Simulation summary

With r²SCAN+D3(BJ), we obtain for zinc-blende GaP in #216 a cell volume per atom of 20.3 Å³/atom. As measured, it has a volume of 20.24 Å³/atom (diffraction).
Calculations on PbSnSeTe in #160 (-3.6% biaxial strain in the (0001) plane) with PBEsol (remark: without LO-TO splitting) yield a maximum zone-center phonon frequency (no LO-TO splitting) of 127 cm⁻¹.
Calculations on IrCoNi$_{2}$Si$_{4}$ in #6 (+1.2% biaxial strain in the (001) plane) with PET-OMat-S (machine-learned potential) yield a cell volume per atom of 12.8 Å³/atom.
With WC, we obtain for K$_{2}$AgBi in #63 (-0.75% uniaxial strain along [100]) a computed bandgap of 0.72 eV.
With PBEsol, we obtain for SrZrO$_{3}$ in #74 (-0.8% biaxial strain in the (001) plane) a computed bandgap of 3.50 eV.
With PBEsol, we obtain for Li$_{4}$CuInSn$_{2}$ in #166 a density of states N(E) averaged over approximately E$_{F}$ ± 0.2 eV of 0.313 states/eV per atom.
With r2SCAN, we obtain for RbLiCu$_{2}$Br$_{6}$ in #119 (at 1.5 GPa) a cell volume per atom of 25.9 Å³/atom.
With PBEsol, we obtain for InGa5N4As2 in Cm a cell volume per atom of 15.2 Å³/atom.
With mBJ, we obtain for Co$_{2}$GeSi in #4 (+1.5% uniaxial strain along [100]) a computed bandgap of 0.00 eV.
Calculations on RuBNP in #187 with rev-vdW-DF2 yield a density of states N(E) averaged over approximately E$_{F}$ ± 0.2 eV of 0.541 states/eV per atom and a mean Fermi velocity ⟨v$_{F}$⟩ of 3.051 10⁵ m/s.
Calculations on NbW2MoS8 in P3m1 (-1% biaxial strain in the (0001) plane) with rev-vdW-DF2 yield a computed bandgap of 0.00 eV.
With PBEsol+D3, we obtain for LiBeSb in P63/mmc an electron effective mass of 0.31 m_0.
Calculations on SnSi3O8 in Cmmm (+3.38% shear strain between [010] and [001]) with r2SCAN yield a m$_{h}$* (harmonic average over directions) of 1.366 m_0, a ΔE vs. the undeformed cell of 4.125 meV atom⁻¹ and a shear stress component of 4.432 GPa.
With PBEsol, we obtain for MgCdZnSe$_{3}$ in #156 a frequency of the lowest Γ-point optical mode (negative values denote imaginary frequencies) of 37.32 cm⁻¹.
Calculations on FeCo in #166 with PBEsol yield a cell volume per atom of 10.8 Å³/atom. Measurements on FeCo (Pm-3m) find a volume of 11.66 Å³/atom (diffraction).
With WC, we obtain for Pb3S2Se in P-3m1 a cell volume per atom of 27.0 Å³/atom.